Formula & Space group & System & Functional & Remark & Result & observed \\
\hline
MnZnPCl & R3m, No. 160 & free-standing 2D crystal, number of layers: 3 & PBE+D3(BJ) & not the ground state; doubtful & work function 4.61 eV & - \\
CdO & - & thin film exposing the (001) face, around 7 angstroms thick, outermost cadmium swapped out for magnesium & GGA-PBEsol & - & electron affinity 3.54 eV & - \\
Li$_{8}$ZrO$_{6}$ & R$\bar{3}$, No. 148 & N-for-O substitution, N doping level: 8.33% & GGA-PBEsol & - & net spin moment of the cell 0.999 μB; largest spin moment on one atom 0.502 μB & - \\
VW3Ge2Si6 & C2/m & As substituting for Si (next to 1 Ge, 4 Si, 3 V and 2 W), 1 in 18 & GGA-PBEsol & - & density of states within about 0.4 eV of the Fermi level 0.246 states/eV per atom & - \\
TiSiN$_{2}$O & P2$_{1}$, No. 4 & - & GGA-PBE & doubtful & hole mass (harmonic mean over directions) 2.388 m_e & - \\
TiPdSi$_{2}$ (100) & Pmn2$_{1}$, No. 31 & film thickness 5.9 Å & GGA-PBE & doubtful: it includes the strain energy of another functional's geometry & surface energy 1.19 J/m2 & - \\
K2AgTaS4 & Fddd & (010) surface, 16.9 Å film & GGA-PBE & - & electron affinity 3.21 eV & - \\
Cd$_{6}$S$_{5}$Se & P3m1, No. 156 & - & r2SCAN+D3(BJ)-ATM & - & theoretical widest gap near the Fermi level 1.270 eV; theoretical gap between filled and empty levels 1.270 eV & - \\
NbAlMo (11$\bar{2}$0) & P3m1, No. 156 & film thickness 4.5 Å & GGA-PBEsol & - & surface energy 2.36 J/m2 & - \\
Pb3GeSi3C5 & P3m1 & neutral Si vacancy (site 3 of 3), 36-atom cell, from the pure elements & GGA-PBEsol & doubtful: it includes the strain energy of another functional's geometry & defect formation energy 1.00 eV & - \\
Mg$_{2}$PBr (11$\bar{2}$0) & R3m, No. 160 & film thickness 16.9 Å & GGA-PBE & - & surface energy 0.34 J/m2 & - \\
Janus PtSSe & P3m1 & neutral S interstitial, 27-atom cell, from the pure elements & PBE+D3(BJ) & - & defect formation energy 2.62 eV & - \\
Al$_{6}$As$_{2}$PSb$_{3}$ & P31m, No. 157 & - & GGA-PBEsol & - & volume 25.5 Å³/atom & - \\
Mo$_{3}$CrN$_{4}$ (10$\bar{1}$0) & P$\bar{3}$m1, No. 164 & film thickness 4.9 Å & GGA-PBEsol & doubtful & mean distance to the nearest neighbour 2.028 Å; distance between the film's outermost nuclei 4.111 Å; shortest distance between two atoms 1.909 Å & - \\
VSi2 & Fddd & (001) surface, 8.3 Å film & DFT-LDA & - & surface energy 2.39 J/m2 & - \\
CaPd2As2 & I4/mmm & - & WC & doubtful: it includes the strain energy of another functional's geometry & energy of formation -0.75 eV/atom & - \\
PtNiGeSi & Pmn21 & - & GGA-PBEsol & - & volume 14.1 Å³/atom & - \\
AgCuIn4 & I422 & (100) surface, 6.8 Å film & PET-MAD-S 1.6 (machine-learned potential) & - & surface energy 0.57 J/m2 & - \\
Ta$_{4}$Nb$_{2}$AsPC$_{4}$ & Cm, No. 8 & - & r²SCAN & - & theoretical band gap 0.00 eV & - \\
YGa$_{3}$ & P6$_{3}$/mmc, No. 194 & neutral Y-on-Ga antisite, 24-atom cell, Ga-rich growth conditions & MACE-MPA-0 (machine-learned potential) & - & defect formation energy 2.95 eV & - \\
Ti$_{3}$CN$_{2}$ (010) & C2/c, No. 15 & film thickness 4.5 Å & MACE-MPA-0 (machine-learned potential) & - & surface energy 3.37 J/m2 & - \\
MgZn$_{4}$Te$_{5}$ (11$\bar{2}$0) & R3m, No. 160 & film thickness 4.4 Å & RPBE & doubtful: it includes the strain energy of another functional's geometry & surface energy 0.15 J/m2 & - \\
1T-TaS2 & P-3m1 & - & PBE+D3(BJ) & - & volume 18.5 Å³/atom & TaS2 (Fmm2): volume = 35.06 Å³/atom (diffraction) \\
SrIrP & P2$_{1}$3, No. 198 & neutral Ir vacancy, supercell size: 24 atoms & GGA-PBEsol & - & density of states within about 0.4 eV of the Fermi level 0.313 states/eV per atom & - \\
1T-HfSe$_{2}$ & P$\bar{3}$m1, No. 164 & P-for-Se substitution, P doping level: 12.5% & PBE+D3(BJ) & - & lattice constant a 3.690 Å; lattice constant c 5.951 Å; mean distance from the doped site to its 3 nearest neighbours 2.551 Å; change in volume per atom -3.703 % & - \\
TeSO$_{6}$ & R$\bar{3}$, No. 148 & neutral Te vacancy, supercell size: 32 atoms & GGA-PBEsol & - & mean outward shift of the defect site's first shell of neighbours 0.130 Å; largest shift of a host atom 0.162 Å & - \\
Ga$_{4}$P$_{2}$AsSb (11$\bar{2}$0) & R3m, No. 160 & film thickness 10.0 Å & r²SCAN & doubtful: it includes the strain energy of another functional's geometry & surface energy 0.62 J/m2 & - \\
Cs$_{3}$Mg$_{3}$BrCl$_{8}$ & Cm, No. 8 & - & SevenNet-0 (machine-learned potential) & - & volume 29.3 Å³/atom & - \\
C54 TiSi$_{2}$ (100) & Fddd, No. 70 & film thickness 4.8 Å & GGA-PBE & - & theoretical band gap 0.00 eV & bulk TiSi2 (Fddd): band gap = 0 eV (a metal, no gap) \\
TaMoCN (11$\bar{2}$0) & P$\bar{6}$m2, No. 187 & film thickness 10.8 Å & GGA-PBEsol & - & density of states within about 0.2 eV of the Fermi level 0.460 states/eV per atom & - \\
tetragonal LaVO$_{4}$ (110) & - & film thickness 10.5 Å & GGA-PBEsol & - & electron affinity 4.31 eV & - \\
GeBi$_{4}$Te$_{7}$ & P$\bar{3}$m1, No. 164 & neutral Te interstitial, supercell size: 36 atoms & rVV10 & - & largest shift of a host atom 1.085 Å & - \\